As measured, unstrained CdO (rocksalt, Fm-3m) has a highest zone-centre phonon of 262 cm⁻¹ (infrared measurements). Within PET-OMAD-S (machine-learned potential), B1 CdO (+1.6% (001) biaxial strain) (remark: without LO-TO splitting) is found to have a maximum zone-center phonon frequency (no LO-TO splitting) of 305 1/cm.
MnCo$_2$Ga$_3$ (P4/mmm) (-3.6% (110) biaxial strain) was studied in PET-OMat-S (machine-learned potential) (remark: without LO-TO splitting), where its maximum zone-center phonon frequency (no LO-TO splitting) equals 277 1/cm.
Within rVV10, HfTiSe$_2$Te$_2$ (Pm) (remark: without LO-TO splitting) is found to have a maximum zone-center phonon frequency (no LO-TO splitting) of 251 1/cm.
NbInGa (Cmcm) was studied in PET-OMAD-S (machine-learned potential) (remark: without LO-TO splitting), where its maximum zone-center phonon frequency (no LO-TO splitting) equals 221 1/cm.
Within r²SCAN, Ca3SeC3 (Cmmm) (+1.5% uniaxial strain along [010], other dimensions held) (remark: without LO-TO splitting) is found to have a maximum zone-center phonon frequency (no LO-TO splitting) of 1656 1/cm.
Within GGA-PBEsol, MgZr$_3$Ir$_2$NiAl$_2$ (Amm2) (remark: without LO-TO splitting) is found to have a maximum zone-center phonon frequency (no LO-TO splitting) of 319 1/cm.
CaAg2GeS4 (I222) was studied in HSE (remark: without LO-TO splitting), where its maximum zone-center phonon frequency (no LO-TO splitting) equals 393 1/cm.
Within PET-OMat-S (machine-learned potential), Ga$_5$AlP$_4$As$_2$ (P3m1) (+2% uniaxial deformation along [11$\bar{2}$0], cell otherwise fixed) (remark: without LO-TO splitting) is found to have a maximum zone-center phonon frequency (no LO-TO splitting) of 422 1/cm.
InBrI$_2$ (Cm) was studied in PET-OMAD-S+D3(BJ) (machine-learned potential) (remark: without LO-TO splitting), where its maximum zone-center phonon frequency (no LO-TO splitting) equals 243 1/cm.
Within GGA-PBEsol, CdIn$_2$SiO$_6$ (R3) (constrained to the ZnIn$_2$SiO$_6$ lattice) (remark: without LO-TO splitting) is found to have a maximum zone-center phonon frequency (no LO-TO splitting) of 747 1/cm.
FePtNi (I4mm) was studied in GGA-PBEsol (remark: without LO-TO splitting), where its maximum zone-center phonon frequency (no LO-TO splitting) equals 285 1/cm.
Ba$_3$Lu$_2$O$_7$ (I4/mmm) (at 6 GPa) was studied in PET-MAD-S 1.6 (machine-learned potential) (remark: without LO-TO splitting), where its maximum zone-center phonon frequency (no LO-TO splitting) equals 617 1/cm.
TlAsF6 (R-3) (-1.5% biaxial strain in the (11-20) plane) was studied in GGA-PBEsol (remark: without LO-TO splitting), where its maximum zone-center phonon frequency (no LO-TO splitting) equals 645 1/cm.
Within r²SCAN, VAu (P4/nmm) (at 16 GPa) (remark: without LO-TO splitting) is found to have a maximum zone-center phonon frequency (no LO-TO splitting) of 320 1/cm.
Within r²SCAN, SrCl4 (P-1) (remark: without LO-TO splitting) is found to have a maximum zone-center phonon frequency (no LO-TO splitting) of 377 1/cm.
SO$_3$ (P2$_1$/c) (+2.25% (001) biaxial strain) was studied in rVV10 (remark: without LO-TO splitting), where its maximum zone-center phonon frequency (no LO-TO splitting) equals 1427 1/cm.